r2SCAN+rVV10 predicts that h-BN (space group P63/mmc) (at 6 GPa) has a calculated minimum direct band gap of 4.974 eV. Measurements on BN (hexagonal (layered), P63/mmc) find a smallest direct gap of 6.42 eV (film, 300 K, photocurrent excitation spectroscopy).
HSE06 hybrid DFT predicts that Li1 Te2 V1 (space group P63/mmc) (keeping the LiNbTe2 lattice) has a calculated minimum direct band gap of 0.421 eV.
r2SCAN meta-GGA gives InPS3Se (space group P1) (+1.5% uniaxial strain along [001]) a calculated band-gap energy of 2.55 eV.
HSE06+D3(BJ) gives Ag1 H4 N1 S4 W1 (space group I-4) (remark: without LO-TO splitting) an ω_max(Γ) of 3409 1/cm.
GGA-PBEsol gives MgRu2Al3 (space group P4/mmm) a density of states within about 0.2 eV of the Fermi energy of 0.236 states/eV per atom, an arithmetic mean of the Voigt and Reuss shear moduli of 88.07 GPa, a Young's modulus E in the Hill approximation of 213.8 GPa, a C11 of 283.3 GPa, a C12 of 90.27 GPa and a C13 of 81.52 GPa.
HSE06 hybrid DFT predicts that Ba2SrAu (space group P4/mmm) has a mean atomic volume of 46.2 Å³/atom.
r2SCAN meta-GGA predicts that Cs2TeBr3Cl3 (space group Cm) has a hole conductivity effective mass (directional harmonic mean) of 1.600 m₀.
HSE06 hybrid DFT predicts that Ga2 S4 Zn1 (space group I-42m) has a calculated band-gap energy of 3.10 eV.